platinum diselenide (PtSe2) (Fd-3m) was studied in HSE12, where its calculated bandgap equals 1.50 eV. In the lab, PtSe2 (1T, P-3m1) shows a band gap of 0.62 eV (film, bilayer, scanning tunneling spectroscopy).

molybdenum diphosphide (MoP2) (C2/m) was studied in HISS, where its calculated bandgap equals 0.00 eV. Measurements on MoP2 (orthorhombic Cmc21) find a band gap of 0 eV (metallic, no gap).

Within r²SCANh+SOC, Mg2Zn4Se3S2Te (P1) is found to have a calculated bandgap of 2.94 eV.

ordered Hf0.2Zr0.8S0.6Se1.4 (P3m1) (uniaxially strained by +2% along [11-20]) was studied in optB88-vdW, where its calculated bandgap equals 0.37 eV.

Within hybrid DFT (HSE06), LiC2O2 (C2/m) (+1% biaxial strain in the (010) plane) is found to have a calculated bandgap of 3.78 eV.

Within hybrid DFT (HSE06), La2ScSnN (P4/mmm) (using the La2YSnN cell parameters) is found to have a calculated bandgap of 0.00 eV.

Within r²SCAN+rVV10, CoNiB2 (Amm2) is found to have a calculated bandgap of 0.00 eV.

Within hybrid DFT (HSE06), InAl5As3Sb3 (P3m1) (-1% biaxial strain in the (11-20) plane) is found to have a calculated bandgap of 1.05 eV.

Within DFT (r2SCAN), Hf2V2CN3 (P4/mmm) is found to have a calculated bandgap of 0.00 eV.

Within DFT-LDA, CaLaCdCu (F-43m) is found to have a calculated bandgap of 0.00 eV.

Within hybrid DFT (HSE06), ordered Sn0.25Si0.75 (P2/m) is found to have a calculated bandgap of 0.61 eV.

Within DFT (r2SCAN), Nb2Pt (I4/mcm) (external pressure of 3 GPa) is found to have a calculated bandgap of 0.00 eV. In experiments on Nb2Pt (P42/mnm) at ambient pressure, the band gap is 0 eV (a metal, no gap).